First-principles data

| Compound | Symmetry | System | Method | Remark | Total magnetic moment per atom [μB/atom] | measured |
|---|---|---|---|---|---|---|
| tetragonal magnesium iron boride (MgFe2B2) | I4/mmm, no. 139 | - | DFT (PBEsol) | not the ground state | 0.46 | - |
| γ-iron(II) orthosilicate | - | at the lattice parameters of Co2SiO4 | DFT-LDA | - | 1.14 | - |
| MnFe2Ni3 | C2/m | - | DFT-LDA | - | 1.33 | - |
| tetragonal Ni-Pd compound Ni5Pd3 | I4/mmm, no. 139 | -1% (001) biaxial strain | DFT (PBE) | - | 0.59 | - |
| LiNd2AgAs4 | P-4m2 | - | DFT (PBE) | - | 0.75 | - |
| tetragonal magnesium manganese telluride (MgMnTe2) | P-4m2, no. 115 | - | DFT (PBE) | not the ground state | 1.25 | - |
| orthorhombic potassium cobalt oxide (K5CoO4) | Pmn2_1, no. 31 | - | PBE+U | - | 0.00 | - |
| rhombohedral strontium iron iridium oxide (Sr7FeIr2O12) | R32, no. 155 | - | r2SCAN meta-GGA | - | 0.18 | - |
| orthorhombic Fe-Pt-Pd-Ni compound Fe3Pt3Pd2Ni4 | Pmm2, no. 25 | under +2.25% shear between [010] and [100] | DFT (PBE) | - | 1.15 | - |
| orthorhombic Mn-Fe-Sn compound Mn5FeSn2 | Amm2, no. 38 | P = 5 GPa | AM05 | - | 1.19 | - |
| tetragonal Ir-Mn compound IrMn | P4/mmm, no. 123 | +2.4% (001) biaxial strain | DFT (PBEsol) | - | 0.00 | - |
| iron cobalt oxide (FeCoO4) | - | sheet | DFT-LDA | - | 0.50 | - |
| tetragonal Mn-Co-Pt compound Mn3Co3Pt2 | P4mm, no. 99 | under uniaxial strain of -1.2% in the [110] direction | DFT-LDA | not the ground state | 1.98 | - |
| AgCd2FeTe4 | Cm | +3% biaxial strain in the (001) plane | r2SCAN meta-GGA | - | 0.55 | - |
| tetragonal silver copper manganese antimonide (AgCuMn2Sb2) | P-4m2, no. 115 | +1.5% (001) biaxial strain, out-of-plane dimension fixed | DFT (PBE) | - | 0.00 | - |
| tetragonal Mn-Pt-Co-Pd compound MnPtCoPd | P4mm, no. 99 | at the lattice parameters of MnFeCoPd | vdW-DF-C09 | - | 1.48 | - |
| cubic iridium nickel silicide (IrNiSi) | F-43m, no. 216 | at the lattice parameters of CoNiSi | r2SCAN meta-GGA | - | 0.00 | - |
| orthorhombic titanium manganese indium antimonide (Ti3Mn3InSb) | Amm2, no. 38 | - | DFT (PBEsol) | doubtful | 0.56 | - |
| orthorhombic indium chromium iron oxide (In2CrFe3O9) | Ama2, no. 40 | - | r2SCAN meta-GGA | - | 0.13 | - |
| monoclinic lithium iridate | C2/m, no. 12 | - | HSE06@PBE | - | 0.17 | - |
| KRb3Ni2O4 | Amm2 | -2.4% biaxial strain in the (001) plane | WC | - | 0.40 | - |
| monoclinic iron cobalt nickel boride (Fe2CoNiB4) | Pm, no. 6 | +3% (010) biaxial strain, out-of-plane dimension fixed | DFT (PBEsol) | - | 0.16 | - |
| monoclinic sodium iron tin oxide (NaFeSn2O6) | C2/c, no. 15 | ferromagnetic (001) planes stacked antiferromagnetically | DFT (PBEsol) | - | 0.00 | - |
| triphylite (lithium ferrophosphate) | - | - | DFT (PBE) | not the ground state | 0.57 | saturation moment per atom = 0.6286 μB (orthorhombic olivine, single crystal, in a saturating field, 5 K, pulsed-field magnetization) |